{"compound": "monoclinic Mo3Re2S10", "space_group": "Cm", "method": "r2SCAN+SOC", "remark": "doubtful: the average over energy may be far from the value at the Fermi level itself, and can even change the other way", "DOS within ~0.4 eV of E_F [states/eV per atom]": 0.326}
{"compound": "triclinic AgAl3Ga4", "space_group": "P-1", "method": "HSE06", "DOS within ~0.4 eV of E_F [states/eV per atom]": 0.342}
{"compound": "monoclinic HfNbSeTe3", "space_group": "Pm", "system": "neutral Nb_Te defect (site 2 of 3), periodic cell with 24 atoms", "method": "r2SCAN+rVV10", "DOS within ~0.4 eV of E_F [states/eV per atom]": 0.433}
{"compound": "tetragonal Ag4Zn5", "space_group": "I4/mmm", "method": "PBEsol", "DOS within ~0.4 eV of E_F [states/eV per atom]": 0.240}
{"compound": "monoclinic ordered ScNbFeSi0.5Ge1.5", "space_group": "Cm", "method": "v2-sregTM", "DOS within ~0.4 eV of E_F [states/eV per atom]": 0.708}
{"compound": "tetragonal Al4ScTi2", "space_group": "I4/mmm", "method": "PBEsol", "DOS within ~0.4 eV of E_F [states/eV per atom]": 0.904}
{"compound": "trigonal C2GeNb", "space_group": "P3m1", "system": "Ta_Nb defect (site 2 of 4), 8.33% Ta doping", "method": "r2SCAN", "DOS within ~0.4 eV of E_F [states/eV per atom]": 0.302}
{"compound": "tetragonal ordered BaIn0.5Ga1.5Ge2", "space_group": "P-4m2", "method": "PBEsol", "DOS within ~0.4 eV of E_F [states/eV per atom]": 0.368}
{"compound": "monoclinic PtS2SnTe2", "space_group": "Pm", "system": "neutral Sn_S defect (next to 1 Pt and 2 Sn), periodic cell with 24 atoms", "method": "rVV10", "DOS within ~0.4 eV of E_F [states/eV per atom]": 0.381}
{"compound": "orthorhombic Al12NiRu", "space_group": "Amm2", "system": "neutral V_Al defect (next to 9 Al, 1 Ni and 1 Ru), periodic cell with 28 atoms", "method": "r2SCAN", "remark": "doubtful: a label or description may not fit the structure that was computed", "DOS within ~0.4 eV of E_F [states/eV per atom]": 0.340}
{"compound": "tetragonal Ba2Ir3RhSn4", "space_group": "P-4m2", "system": "neutral V_Sn defect (site 3 of 3), periodic cell with 30 atoms", "method": "HSE06", "DOS within ~0.4 eV of E_F [states/eV per atom]": 0.408}
{"compound": "D019 Fe3Sn", "method": "r2SCAN+rVV10", "DOS within ~0.4 eV of E_F [states/eV per atom]": 0.533, "spin polarisation of the electronic states near the Fermi level [%]": -30.86, "max. atomic spin moment m_s [μ_B]": 2.765, "expt.": "ordered moment 2.2 μB (for Fe, saturation magnetisation)"}
{"compound": "MoPtNi2", "space_group": "Pnma", "system": "neutral Ni vacancy (site 1 of 2), 32-atom cell", "method": "HSEsol", "DOS within ~0.4 eV of E_F [states/eV per atom]": 0.532}
{"compound": "hexagonal CaPd12", "space_group": "P6/mmm", "system": "Ni_Pd defect (10-fold site), 1 out of 36", "method": "HISS", "DOS within ~0.4 eV of E_F [states/eV per atom]": 0.423, "spin polarisation of the electronic states near the Fermi level [%]": -52.21, "max. atomic spin moment m_s [μ_B]": 1.601}
{"compound": "cubic Mo5Ta3", "space_group": "Im-3m", "system": "neutral V_Mo defect (next to 8 Mo), periodic cell with 32 atoms", "method": "PBEsol", "DOS within ~0.4 eV of E_F [states/eV per atom]": 0.695}
{"compound": "tetragonal AgHf3Mn2", "space_group": "P4/mmm", "method": "PBEsol", "DOS within ~0.4 eV of E_F [states/eV per atom]": 0.864}
{"compound": "tetragonal La2Pd5Zn2", "space_group": "P4/mmm", "system": "Ba_La defect (16-fold site), 1 out of 8", "method": "WC", "DOS within ~0.4 eV of E_F [states/eV per atom]": 0.424}
{"compound": "Fe3PtNi4", "space_group": "I4/mmm", "system": "neutral Fe vacancy (next to 4 Fe and 8 Ni), 32-atom cell", "method": "r2SCAN+rVV10", "DOS within ~0.4 eV of E_F [states/eV per atom]": 0.550, "spin polarisation of the electronic states near the Fermi level [%]": -48.60, "net magnetic moment of the simulation cell (spin only) [μ_B]": 46.98, "max. atomic spin moment m_s [μ_B]": 3.251}
{"compound": "rhombohedral CuN9Ta8", "space_group": "R3m", "system": "pair in the far arrangement", "method": "HSE06", "DOS within ~0.4 eV of E_F [states/eV per atom]": 0.200}
{"compound": "tetragonal SrY3Zn4", "space_group": "P4/mmm", "system": "La_Sr defect, 1 out of 4", "method": "PBEsol", "DOS within ~0.4 eV of E_F [states/eV per atom]": 0.844}
{"compound": "Ti2As", "space_group": "P31m", "method": "optB88-vdW", "DOS within ~0.4 eV of E_F [states/eV per atom]": 0.990}
{"compound": "cubic Rh7Ru", "space_group": "Fm-3m", "system": "neutral V_Ru defect, periodic cell with 32 atoms", "method": "BLYP", "DOS within ~0.4 eV of E_F [states/eV per atom]": 1.284}
{"compound": "hcp Ti", "system": "Ga_Ti defect, 5.56% Ga doping", "method": "WC", "DOS within ~0.4 eV of E_F [states/eV per atom]": 1.267}
{"compound": "tetragonal ordered Ta0.5Nb2.5Co2Cu", "space_group": "I4/mmm", "method": "PBEsol", "DOS within ~0.4 eV of E_F [states/eV per atom]": 1.027, "maximum zone-centre vibrational frequency of the computational cell [cm⁻¹]": 254.4, "Ta3Co2Cu–Nb3Co2Cu mixing energy (P4/mmm endmembers as reference) [meV/atom]": -3.913}